According to PBEsol, Hf4AgZnGa6 (C2/m) has a mean separation ⟨d⟩ between gallium and its 6 closest neighbors of 2.609 Å.
According to PBEsol, a neutral V(Sr) center in ordered SrHf0.5Ti0.5O3 (I4/m) (40-atom simulation cell) (remark: doubtful) has a net μ_spin per cell of 0.431 Bohr magnetons and a maximum local spin moment of 0.030 Bohr magnetons.
At the PBEsol level, a film, in (100) orientation, of TaAsP (thickness ≈ 12 Å, indices referred to the ordered cell, Si substituted for the outermost As) shows a work function of 4.49 eV.
At the PBE level, a neutral V(C) center (site 2 of 3) in HfTi5C3N3 (Pm) (24-atom supercell, referenced to the pure elements) shows an E_form of 1.24 eV.
At the MACE-MPA-0 (machine-learned potential) level, a neutral V(Te) center (next to 2 Pt and 1 Sn) in SnPtTe4 (P2/m) (24-atom supercell, referenced to the pure elements) (remark: doubtful: it includes the strain energy of another functional's geometry) shows an E_form of 0.98 eV.
According to HSE06@PBE, a sheet of Ga2TeSe (P3m1) (1 layer) (remark: doubtful) has a VBM depth below vacuum of 5.42 eV.
According to PBE, ordered Hf0.5Zr0.25Ti0.25O2 (C222) has a mean separation ⟨d⟩ between titanium and its 6 closest neighbors of 1.999 Å.
At the PBEsol level, VGeSn(010) surface (Fdd2) (11.2 Å thin film) shows a theoretical band gap Eg of 0.00 eV.
According to PBE, 2H-SiC(10-10) surface (P6_3mc) (H-terminated 16.1 Å slab) has a VBM depth below vacuum of 4.92 eV.
At the LDA level, TiMoN (Imma) shows a theoretical band gap Eg of 0.00 eV.
According to PBEsol, InGaAsBi(11-20) surface (R3m) (8.8 Å thin film) has an E_vac − E_CBM of 3.88 eV.
At the PBE level, NbP(110) surface (I4_1md) (5.9 Å thin film) shows a work function of 3.83 eV.
At the PBEsol level, a film, in (001) orientation, of Co2GaAs (thickness ≈ 9 Å, indices referred to the ordered cell, Fe substituted for the outermost Co) shows a total magnetic moment per atom of 0.35 Bohr magnetons per atom.
According to PBE, a neutral V(O) center in SnO2 (P4_2/nmc) (24-atom simulation cell) has an average outward displacement of the defect's nearest neighbors of -0.237 Å and a maximum host-atom displacement of 0.242 Å.
Experimentally, NiAs2 (Pnnm) has a volume of 16.29 Å³/atom (diffraction). According to MACE-MPA-0 (machine-learned potential), rammelsbergite (NiAs2) has a V/N of 16.6 Å3/atom.
According to PBEsol, CaPd2Si2(100) surface (I4/mmm) (4.2 Å thin film) has an E_surf of 1.32 J m⁻².
At the revPBE level, a neutral O vacancy (next to 1 Si and 2 Ti) in TiSiO4 (Pnc2) (24-atom cell) shows a theoretical largest eigenvalue gap in the neighborhood of the Fermi level of 1.440 eV and a theoretical energy gap between occupied and unoccupied states of 0.750 eV.
In experiments on NiTiO3 (R-3), the ordered moment is 2.3 μB (for Ni, neutron diffraction). According to BLYP, ilmenite NiTiO3 (remark: not the ground state) has a maximum local spin moment of 1.512 Bohr magnetons.
Measurements on NiFe (alloy, Fm-3m) find an ordered moment of 2.6 μB (for Fe, neutron diffuse scattering). According to r2SCAN+rVV10, L10 NiFe (P4/mmm) has a N(E) within ~0.4 eV of EF of 0.562 states/eV per atom, a degree of spin polarisation around EF of -55.26 % and a maximum local spin moment of 2.900 Bohr magnetons.
According to PBEsol, Ta2NbGe3Si3 (C2) has a minimum interatomic distance of 2.560 Å.
At the HSE06@PBE level, a N(O) center in LiIO3 (P6_3) (5.56% N doping) shows a theoretical energy gap between occupied and unoccupied states of 2.123 eV, a net μ_spin per cell of 1 Bohr magnetons and a maximum local spin moment of 0.286 Bohr magnetons.
According to HSE06@PBE, AuBr (P4_2/ncm) has a theoretical band gap Eg of 2.40 eV.
According to PET-OMat-S (machine-learned potential), WAu3 (Fm-3m) has a formation energy of 0.50 eV atom⁻¹.
At the PET-OMat-S (machine-learned potential) level, the (11-20) surface of CdHgSTe (R3m) (8.7 Å film) shows an E_surf of 0.10 J m⁻².
Measurements on bulk CdSe (wurtzite, P63mc) find a band gap of 1.75 eV (298 K). At the HSE06@PBE level, wurtzite CdSe(10-10) surface (11.2 Å thin film) shows a theoretical band gap Eg of 1.93 eV.
At the LDA level, BeZn3S3Se (R3m) shows a direction-averaged hole mass mh (harmonic mean) of 0.376 m0.
In experiments on Li (Im-3m), the vacancy formation energy is 0.48 eV (high end of differing experimental values). At the PBE level, a neutral V(Li) center in hexagonal close-packed Li (48-atom supercell, referenced to the pure elements) shows an E_form of 0.59 eV.
According to PET-MAD-S 1.6 (machine-learned potential), orthorhombic Ti3Sn(001) surface (9.4 Å thin film) has an E_surf of 1.69 J m⁻².
According to PBEsol, Ba3TaNbO8 (R3m) has a V/N of 17.3 Å3/atom.
Measurements on AlP (phase not stated) find a band gap of 2.45 eV (approximate). At the HSE06@PBE level, wurtzite AlP (P63mc) shows a theoretical band gap Eg of 2.68 eV.
According to AM05, a film, in (001) orientation, of FeSb2 (ca. 8 Å thick, outermost iron exchanged for cobalt) has a work function of 4.22 eV.
At the r2SCAN level, ordered Sc0.75Al0.25N(100) surface (I4/mmm) (8.8 Å thin film) shows a VBM depth below vacuum of 3.71 eV.